First-principles data

Experimentally, TlAgTe (Pnma) has a formation enthalpy of -0.22 eV per atom (at 298 K, by electromotive force measurements). According to GGA-PBE, TlAgTe in P-62m has a formation energy of -0.15 eV per atom.
At the r2SCAN meta-GGA level, the barium zinc phosphide Ba2ZnP2 in No. 72 shows a formation energy of -1.11 eV per atom.